Simulation summary

## Sr8Ca15CrSb16 (Cm)
HSEsol results
calculated density: 3.92 g/cm^3
signed distance to the hull of all other phases (positive above): 33 meV per atom

## monoclinic AlNbO4 (C2/m)
an optimally tuned hybrid with spin-orbit coupling results
calculated E<sub>g</sub>: 6.0 eV

## Bi<sub>4</sub>P<sub>3</sub>Te (10-2) (Pm, monoclinic)
r2SCAN+rVV10 results
surface energy γ: 0.4 J/m^2

## BaSiN<sub>2</sub> (Cmce, orthorhombic)
an optimally tuned hybrid with spin-orbit coupling results
calculated E<sub>g</sub>: 4.6 eV
measured: optical gap = 4.1 eV (roughly, at an unstated temperature)

## Ga<sub>3</sub>PdSr (110) (Cmcm, orthorhombic)
r2SCAN results
vacuum work function: 3.9 eV

## SnTi<sub>2</sub>CaO<sub>6</sub> (Pmc2<sub>1</sub>, orthorhombic)
HSE06 results
calculated smallest direct band-gap energy E<sub>g</sub>,dir: 2.80 eV
calculated band gap with SOC: 2.61 eV
calculated density: 4.89 g/cm^3
signed distance to the hull of all other phases (positive above): 88 meV per atom

## Sc<sub>8</sub>C<sub>2</sub>N<sub>3</sub> (C2/m, monoclinic)
r2SCAN results
calculated density: 3.61 g/cm^3
signed distance to the hull of all other phases (positive above): 23 meV per atom
crystal binding energy relative to isolated atoms: 6.02 eV atom⁻¹
N(E<sub>F</sub>): 0.31 per eV per atom

## dicesium carbonate (P2<sub>1</sub>/c, monoclinic)
HSE06 results
calculated E<sub>g</sub>: 5.3 eV

## CaSr<sub>4</sub>Cl<sub>10</sub> (Immm, orthorhombic)
HSE06 results
calculated E<sub>g</sub>: 6.5 eV

## MoHfN (001) (P4/nmm, tetragonal)
r2SCAN results
ΔE_H<sub>2</sub>O* (r2SCAN): -0.70 eV
ΔE_NH<sub>3</sub>* (r2SCAN): -0.83 eV
r2SCAN adsorption energy difference (H<sub>2</sub>O minus NH<sub>3</sub>): 0.134 eV

## Pt<sub>2</sub>FeTi (P4/mmm, tetragonal)
r2SCAN results
net magnetization: 0.5 μB per atom

## Lu<sub>2</sub>BaO<sub>4</sub> (Pnma, orthorhombic)
r2SCAN results
bulk elastic modulus: 135 GPa

## Cd<sub>2</sub>Ge<sub>2</sub>Sb<sub>3</sub>P (C2, monoclinic)
HSE06 results
calculated E<sub>g</sub>: 0.4 eV

## RuSc<sub>16</sub>Bi<sub>15</sub>O<sub>48</sub> (R3, rhombohedral)
r2SCAN results
shear modulus: 44 GPa
modulus of elasticity: 116 GPa

## BiSbTe<sub>3</sub> (P2/m, monoclinic)
r2SCAN+rVV10 results
calculated density: 6.97 g/cm^3
signed distance to the hull of all other phases (positive above): 0 meV per atom
crystal binding energy relative to isolated atoms: 2.77 eV atom⁻¹

## Fe<sub>6</sub>SiB<sub>2</sub> (121) (Immm, orthorhombic)
r2SCAN results
surface energy γ: 2.3 J/m^2

## Ga<sub>3</sub>Pt<sub>8</sub>La<sub>3</sub> (130) (Immm, orthorhombic)
r2SCAN+rVV10 results
vacuum work function: 3.9 eV

## LiGaSe2 (Pna21)
r2SCAN+rVV10 results
electron band mass: 0.31 m_e

## V<sub>3</sub>Ra<sub>2</sub>O<sub>9</sub> (Cc, monoclinic)
r2SCAN+U results
shear modulus: 37 GPa
modulus of elasticity: 96 GPa

## SnSc<sub>5</sub>Te<sub>5</sub> (C2/m, monoclinic)
r2SCAN+rVV10 results
volume per atom: 27 Å³/atom

## zinc-blende GaAs (F-43m), (110) surface, atoms: as cut, against: water
HSE06, as a correction to r2SCAN+rVV10 results
HSE06-calculated ionization energy (IE): 5.09 eV
depth of the HSE06 conduction band minimum below the vacuum level: 3.64 eV
measured: ionisation energy = 5.47 eV ((110) face, 300 K, photoelectric threshold), electron affinity = 4.07 eV (single crystal, (110) face, photoelectric threshold minus gap)

## zircon-type scandium(III) phosphate (I4<sub>1</sub>/amd, tetragonal), interstitial beryllium atom
the study of a defect (r2SCAN, against HSE06's band edges) results
E<sub>f</sub>(defect) at E<sub>F</sub> = (E<sub>V</sub> + E<sub>C</sub>)/2 for the most favorable chemical potentials: 1.60 eV
interstitial formation energy at mid-gap (elemental reference): -0.62 eV

## CaRhBi2 (P4/nmm)
r2SCAN+rVV10 results
remark: the magnetic order is undecided
site magnetic moment (max.): 0.33 Bohr magnetons
saturation magnetic polarisation J<sub>s</sub>: 0.04 T
Fermi-level spin polarization magnitude: 12 %
magnetic energy difference ΔE = E<sub>other</sub> − E<sub>FM</sub> (lowest-energy other order): 0.0 meV per magnetic atom

## hafnium(IV) silicate (F-43m, cubic), neutral vacancy on the oxygen sublattice
r2SCAN results
vacancy formation energy of the most electronegative element: 6.08 eV
ΔM<sub>tot</sub> per vacancy: 0.00 Bohr magnetons